Calculated properties

| compound | space group | case | functional | remark | result | observed |
|---|---|---|---|---|---|---|
| CsCo2P2 | I4/mmm | (100) surface, 7.3 Å film | PBEsol | - | surface energy 1.15 J/m² | - |
| tetragonal Ag<sub>2</sub>InZn | I4/mmm | - | r²SCAN | - | lattice constant a 4.211 Å; lattice constant c 8.021 Å | - |
| monoclinic IrO<sub>4</sub>Ta | C2/m | neutral Ta monovacancy, simulation box of 48 atoms | DD-PBE0 | - | calculated widest gap near the Fermi level 0.671 eV; calculated gap between filled and empty levels 0.671 eV; net spin moment of the cell 3 μB; largest spin moment on one atom 0.887 μB | - |
| LaSc<sub>5</sub>Zn<sub>4</sub> | - | (101) slab, film thickness ~10 Å, plane indexed on the ordered lattice, Hf replacing the outermost Sc atoms | r²SCAN | - | density of states within about 0.2 eV of the Fermi level 1.042 states/eV per atom | - |
| rhombohedral Cd<sub>2</sub>Mg<sub>2</sub>S<sub>3</sub>Te(11-20) slab | R3m | slab thickness = 8.4 Å | PBEsol | - | electron affinity 4.00 eV | - |
| monoclinic Ge<sub>4</sub>Mo<sub>3</sub>Zr<sub>2</sub>(100) slab | P2<sub>1</sub>/c | slab thickness = 12.8 Å | PBEsol | - | density of states within about 0.2 eV of the Fermi level 0.714 states/eV per atom | - |
| orthorhombic N<sub>3</sub>Sc<sub>2</sub>Y | Pmmn | - | PBEsol | - | bulk modulus 195 GPa | - |
| rhombohedral Ag<sub>6</sub>NbTa<sub>2</sub> | R-3m | - | SOGGA | - | formation energy 0.24 eV per atom | - |
| rhombohedral Ag<sub>6</sub>Nb<sub>2</sub>Ta | R-3m | - | PET-OMat-S (machine-learned potential) | - | shear modulus (Hill average) 49.70 GPa; Young's modulus (Hill average) 132.4 GPa; highest zone-centre vibration of the computed cell 193.7 cm⁻¹; energy of mixing from NbAg2 and TaAg2 in the P6/mmm structure -1.401 meV/atom; Poisson's ratio (Hill average) 0.332; longitudinal speed of sound in a polycrystal 4.301 km/s | - |
| HfZr2Rh3 | Immm | (001) surface, 14.9 Å film | SCAN+rVV10 | doubtful: it includes the strain energy of another functional's geometry | surface energy 1.85 J/m² | - |
| orthorhombic Ag<sub>4</sub>GaSb<sub>2</sub>Sn | Pmm2 | - | PBEsol | - | calculated band gap 0.00 eV | - |
| ScPt12Sn3 | P4/mmm | - | HSE06 | - | density of states within about 0.4 eV of the Fermi level 0.347 states/eV per atom | - |
| hexagonal InMgN<sub>2</sub>Ti<sub>4</sub>(11-20) slab | P-6m2 | slab thickness = 6.1 Å | HSE06 | - | density of states within about 0.2 eV of the Fermi level 0.422 states/eV per atom | - |
| rhombohedral Ac<sub>2</sub>H<sub>4</sub>S | R-3m | neutral H monovacancy (11-fold site), 49-atom supercell, elemental reference states | PET-OMat-S+D3(BJ) (machine-learned potential) | - | formation energy 0.91 eV | - |
| AsS<sub>6</sub>Sb<sub>3</sub> | - | ultrathin sheet | HSE06 | doubtful | ionization potential 5.79 eV | - |
| orthorhombic Au<sub>3</sub>Cu<sub>5</sub>In | Imm2 | - | PBEsol | - | calculated band gap 0.00 eV | - |
| tetragonal GaInZn | P4/nmm | - | HSE06 | - | density of states within about 0.4 eV of the Fermi level 0.351 states/eV per atom | - |
| SiS | - | neutral S-on-Si antisite in a sheet, 48-atom cell | HSEsol | - | calculated widest gap near the Fermi level 0.844 eV; calculated gap between filled and empty levels 0.000 eV | - |
| orthorhombic Co<sub>4</sub>Ni | Immm | - | PBEsol | - | formation energy 0.01 eV per atom | - |
| cubic ordered Na<sub>0.625</sub>Li<sub>0.375</sub> | Im-3m | - | WC | - | calculated band gap 0.00 eV | - |
| NiO<sub>2</sub>Rb<sub>3</sub> | - | (100) slab, thickness ≈ 9 Å | r²SCAN | - | work function 1.95 eV | - |
| CuSiO3 | Pmma | Sb substituting for Cu, 1 in 8 | LDA+U | not the ground state | net spin moment of the cell 6 μB; largest spin moment on one atom 0.676 μB | - |
| GeMn<sub>2</sub>SiY | - | (100) slab, approx. thickness 8 Å, Fe instead of the outermost Mn | HSE03 | doubtful | work function 3.99 eV | - |
| tetragonal CoSn<sub>2</sub> | I4/mcm | - | r²SCAN+rVV10 | - | volume 17.8 Å³ per atom | volume 18.42 Å³/atom (diffraction) |